First-principles data

With vdW-DF-C09, we obtain for the (11-20) facet of RbLi2InCl6 (R-3) (film 9.6 angstroms in thickness) a calculated E_g^dir of 3.248 eV.

Experiment gives bulk YNbO4 (monoclinic fergusonite, C2/c) a band gap of 4.55 eV (powder, UV-vis diffuse reflectance). Calculations on the (001) surface of tetragonal YNbO4 (I41/a) (10.9 Å film) with r2SCAN+D3(BJ) yield a calculated E_g^dir of 4.324 eV.

Calculations on the (110) facet of CaBiO2I (Cmcm) (film 10.5 angstroms in thickness) with DFT-HSE06 yield a calculated E_g^dir of 4.093 eV.

With HSE06+D3(BJ), we obtain for an ultrathin sheet of Bi2Sb4Se4Te5 (Cm) (2 ML) a calculated E_g^dir of 0.521 eV.

With DFT-HSE06, we obtain for the (100) facet of CdHg2Zn2Se5 (Imm2) (film 8.3 angstroms in thickness) a calculated E_g^dir of 1.661 eV.

Calculations on the (11-20) facet of RbBrF2 (R-3m) (film 4.6 angstroms in thickness) with DFT-HSE06 yield a calculated E_g^dir of 5.186 eV.

With DFT-HSE06, we obtain for the (100) surface of FrAuI2Cl (I4/mmm) (16.2 Å film) a calculated E_g^dir of 1.708 eV.

With HISS, we obtain for the (001) surface of IrAsTe (P213) (9.2 Å film) a calculated E_g^dir of 1.014 eV.

Calculations on the (010) facet of Sr5CaO6 (C2/m) (film 10.8 angstroms in thickness) with r2SCAN+D3(BJ) yield a calculated E_g^dir of 2.221 eV.

In the lab, Zn0.40Cd0.60Te (alloy, F-43m) shows a band gap of 1.84 eV (film, 4.5 K, exciton photoluminescence plus binding energy). With rev-vdW-DF2, we obtain for the (100) surface of Cd3Zn2Te5 (I-4m2) (8.9 Å film) a calculated E_g^dir of 1.506 eV.

With DFT-HSE06, we obtain for the (110) facet of In2SnSe (I-42d) (film 9.0 angstroms in thickness) a calculated E_g^dir of 1.105 eV.

With MGGAC, we obtain for the (100) surface of Ga3NPAs (Imm2) (5.5 Å film) a calculated E_g^dir of 0.534 eV.

With DFT-HSE06, we obtain for the (010) facet of K2CuNbSe4 (Fddd) (film 16.7 angstroms in thickness) a calculated E_g^dir of 2.170 eV.

Measurements on bulk SiO2 (P42/mnm) find an optical gap of 8.75 eV (single crystal, 290 K, optical absorption threshold). With DFT (LDA), we obtain for the (0001) facet of α-quartz SiO2 (P3_221) (film 5.5 angstroms in thickness) a calculated E_g^dir of 3.817 eV.

Calculations on the (010) surface of Ca2MgS3 (Immm) (13.8 Å film) with HISS yield a calculated E_g^dir of 4.328 eV.

Calculations on the (11-20) surface of KCuTe (P-6m2) (11.0 Å film) with DFT-HSE06 yield a calculated E_g^dir of 2.187 eV.

Calculations on Pb3Sn2Se4Te (R3m) with DFT (LDA) yield a calculated E_g^dir of 0.217 eV.

With DFT-r2SCAN, we obtain for RaCa2Sb2 (P-3m1) a calculated E_g^dir of 1.834 eV.

With DFT-HSE06, we obtain for the (001) surface of RbReO4 (I41/a) (6.5 Å film) a calculated E_g^dir of 6.056 eV.

Measurements on bulk MgO (rocksalt, Fm-3m) find a band gap of 7.77 eV (300 K). Calculations on the (11-20) facet of MgO (P6_3mc) (film 8.1 angstroms in thickness) with DFT-HSE06 yield a calculated E_g^dir of 4.449 eV.

Calculations on the (11-20) facet of Hg2Zn2SeTe3 (P3m1) (film 4.4 angstroms in thickness) with HSEsol yield a calculated E_g^dir of 2.671 eV.

With HISS, we obtain for the (010) facet of FeSbSe (P2_1/c) (film 12.1 angstroms in thickness) a calculated E_g^dir of 1.392 eV.

With DFT (LDA), we obtain for the (11-20) facet of ordered Mg0.8Zn0.2Se (R3m) (film 6.2 angstroms in thickness) a calculated E_g^dir of 2.466 eV.

With HSE12s, we obtain for MgHgZnS3 (Imm2) a calculated E_g^dir of 2.366 eV.

Calculations on the (110) surface of GaAl2P3 (C2221) (10.4 Å film) with DFT-HSE06 yield a calculated E_g^dir of 1.720 eV.

Calculations on a (100) thin film of MgBiS2Br (ca. 13 Å thick, in the ordered crystal's own setting) with DFT-PBEsol yield a calculated E_g^dir of 1.335 eV.

Calculations on the (001) facet of RbSrCl3 (Pnma) (film 3.8 angstroms in thickness) with r2SCAN+SOC yield a calculated E_g^dir of 4.901 eV.

With DFT-HSE06, we obtain for the (100) facet of TlCu3Se2 (C2/m) (film 13.8 angstroms in thickness) a calculated E_g^dir of 1.028 eV.

Calculations on the (100) facet of RaBe2P2 (I4/mmm) (film 5.6 angstroms in thickness) with DFT-HSE06 yield a calculated E_g^dir of 0.675 eV.

With DFT-HSE06, we obtain for the (110) facet of RuFeP4 (P2/m) (film 12.2 angstroms in thickness) a calculated E_g^dir of 0.316 eV.

With HISS, we obtain for the (110) facet of NaCuC2 (P4/mmm) (film 13.1 angstroms in thickness) a calculated E_g^dir of 2.759 eV.

With HSE06+D3, we obtain for Sb2STe2 (P2/m) a calculated E_g^dir of 0.614 eV.